Computed values

When half-Heusler LiZnAs (F-43m) is calculated with r2SCAN+rVV10, the volume is 17.0 Å³/atom.

When monoclinic silver mercury gallium selenide (Ag3Hg2Ga3Se8) (P2) is calculated with r2SCAN+rVV10, the volume is 25.2 Å³/atom.

We ran optB86b-vdW on hexagonal GeTe (P6_3mc) and found that its volume is 27.9 Å³/atom. Experimentally, GeTe (Fm-3m) has a volume of 27.16 Å³/atom (diffraction).

When monoclinic Cl3Sc2Se3Y (P2/c) is calculated with r2SCAN+rVV10, the volume is 25.8 Å³/atom.

We ran DFT-r2SCAN on tetragonal Sr-Cu compound SrCu2 (I4_1/amd) and found that its volume is 22.0 Å³/atom.

When hexagonal Th-Fe-Ni compound ThFe3Ni2 (P6/mmm) is calculated with DFT-r2SCAN, the volume is 14.8 Å³/atom.

We ran DFT-r2SCAN on tetragonal barium molybdenum oxide (BaMoO4) (I4_1/amd) and found that its volume is 19.1 Å³/atom. When BaMoO4 (I41/a) is measured, the volume is 16.67 Å³/atom (298 K, diffraction).

When Na2Sr2U3O12 (R-3m) is calculated with DFT-r2SCAN, the volume is 13.5 Å³/atom.

When tetragonal barium magnesium silicide (Ba2MgSi) (P4/mmm) is calculated with DFT-r2SCAN, the volume is 37.1 Å³/atom.

We ran r2SCAN+rVV10 on trigonal lithium indium oxide (Li3InO3) (P-31m) and found that its volume is 9.9 Å³/atom. Experimentally, Li3InO3 (P-3c1) has a volume of 9.91 Å³/atom (diffraction).

When tetragonal titanium chromium hydride (TiCrH4) (P4/mmm) is calculated with DFT-r2SCAN, the volume is 7.0 Å³/atom.

When monoclinic Rb-Bi compound Rb5Bi4 (C2/m) is calculated with r2SCAN+rVV10, the volume is 45.9 Å³/atom.

When tetragonal C2N2Se2Zn (I-4) is calculated with DFT-r2SCAN, the volume is 21.9 Å³/atom.

When cubic ordered TlI0.5Br0.5 (Fm-3m) is calculated with r2SCAN+rVV10, the volume is 33.8 Å³/atom.

We ran DFT-r2SCAN on trigonal sodium calcium nitride (NaCa2N) (P-3m1) and found that its volume is 26.6 Å³/atom.

When YRhH4 (Cmcm) is calculated with DFT-PBEsol, the volume is 8.8 Å³/atom.